farringtonite-type Co3(PO4)2 (P21/c): calculated and measured properties

Bulk modulus. In the lab it is 75 GPa (farringtonite-type monoclinic, 300 K, high-pressure powder XRD). Calculations give 87 GPa with r²SCAN+U and 89 GPa with r²SCAN+U+rVV10.

Density. In the lab it is 3.8 g/cm³ (monoclinic). Calculations give 3.8 g/cm³ with r²SCAN+U, 3.86 g/cm³ with r²SCAN+U+rVV10 and 3.77 g/cm³ with HSE06.

Volume. In the lab it is 12.29 Å³/atom (diffraction) and 11.17 Å³/atom (diffraction). Calculations give 12.13 Å³/atom with r²SCAN+U+rVV10, 12.32 Å³/atom with r²SCAN+U, 12.7 Å³/atom with PBE+U and 12.42 Å³/atom with HSE06.

Curie-Weiss temperature. In the lab it is -20 K (magnetic susceptibility). Calculations give -18 K with r²SCAN+U.